Pt2Bi5 in No. 15 | r2SCAN+rVV10 | mean atomic volume: 27.0 Å³ per atom
Nb4Fe6AlSi in No. 164 | DFT-r2SCAN | mean atomic volume: 13.6 Å³ per atom
Ba2SeF2 in I4/mmm | DFT-HSE06 | calculated minimum direct energy gap: 3.84 eV
LiHgZnInSe2S2 in No. 1 | G0W0 with spin-orbit coupling | calculated energy band gap: 2.29 eV
Y4AlSi3 in No. 140 | DFT-r2SCAN | bulk elastic modulus: 79 GPa
Eu2B2O5 in No. 14, (100) slab | DFT-r2SCAN (remark: perhaps lowered by a distortion) | E_surf: 0.51 J m⁻²
Lu11AgTa4O28 in No. 1 | r2SCANh | magnetic moment per atom: 0.00 Bohr magnetons per atom
Al3ReO6 in R-3 | DFT-r2SCAN | bulk elastic modulus: 262 GPa
Ba5Zn3O in P4/mmm, (001) surface | DFT-r2SCAN (remark: on the BaO side of (001), N next to Ba, H to O) | E_ads(dissociated NH3, adjacent fragments, r2SCAN): -0.53 eV
CaFe2O4 in No. 63 | r2SCAN+U | mean atomic volume: 10.7 Å³ per atom
K2MgAu9 in No. 25 | DFT-PBEsol | mean atomic volume: 20.9 Å³ per atom
L12 NbIr3 | DFT-r2SCAN | mean atomic volume: 14.8 Å³ per atom [measured: volume = 14.75 Å³/atom (diffraction)]
Gd2Ni2O7 in No. 227 | DFT-r2SCAN | enthalpy of formation: -2.19 eV per atom
ScHfP2 in I41/amd | r2SCAN+rVV10 | bulk elastic modulus: 130 GPa
Tl7ReP8O16F16 in No. 12 | r2SCAN+rVV10 | calculated energy band gap: 2.16 eV
ZrPb2 in No. 140, (110) slab | DFT-r2SCAN | E_surf: 0.68 J m⁻²
Ti2Fe4AlSb in P4/mmm | DFT-r2SCAN | enthalpy of formation: -0.23 eV per atom
Li3Ba3CaLuHfO9 in No. 20 | DFT-r2SCAN | mean atomic volume: 14.0 Å³ per atom
YNiGa in No. 62, (210) slab, nonmagnetic calculation | DFT-r2SCAN | E_surf: 1.39 J m⁻²
Ca2Pt(OH)2S2 in C2/m | DFT-r2SCAN | ⟨γ⟩_Wulff: 0.48 J m⁻² | Wulff area ratio A_{hkl}/A_total for the dominant form: 30 % | equilibrium crystal shape (ECS) flatness: 1.17 | elongation of the crystal's equilibrium form: 1.98 | sphericity of the equilibrium crystal shape: 0.84 | formation energy at a particle size of 5 nm: -1.667 eV per atom
Al2TaSbO8 in No. 44 | r2SCAN+rVV10 | bulk elastic modulus: 234 GPa
Sc4SeS2 in R-3m | DFT-r2SCAN | enthalpy of formation: -1.73 eV per atom
Li2AgAs in No. 63 | HSE06 with spin-orbit coupling | ΔE_g (smallest vertical gap minus band gap, HSE06 with SOC): 0.18 eV | HSE06 energy gap without minus with spin-orbit interaction: 0.02 eV
LaAlBr6 in Pnna | DFT-HSE06 | calculated minimum direct energy gap: 4.92 eV
Cu9O10 in No. 12 | r2SCAN+U+rVV10 (remark: the magnetic order is undecided) | magnetic moment per atom: 0.00 Bohr magnetons per atom
EuAg8Hg15B8Se32 in No. 81 | r2SCAN+rVV10 | mean atomic volume: 23.9 Å³ per atom
α-OsP4 | DFT-r2SCAN | enthalpy of formation: -0.45 eV per atom
Bi2SiS4 in No. 68 | r2SCAN+rVV10 | mean atomic volume: 24.4 Å³ per atom
Ag7MgAl7RuF32 in No. 1 | DFT-r2SCAN | enthalpy of formation: -2.92 eV per atom
PdCu6 in No. 166, (10-17) slab, slab: large | learned potential, on a structure that it relaxed and DFT didn't | sulfur adsorption energy predicted by a machine-learning interatomic potential on a structure optimised by the potential rather than by DFT: -1.48 eV
AuP5O13 in P21 | r2SCAN+rVV10 | shear modulus: 25 GPa | elastic modulus: 64 GPa
LuGe7Te2 in No. 164, (0001) slab | DFT-r2SCAN | E_surf: 0.04 J m⁻²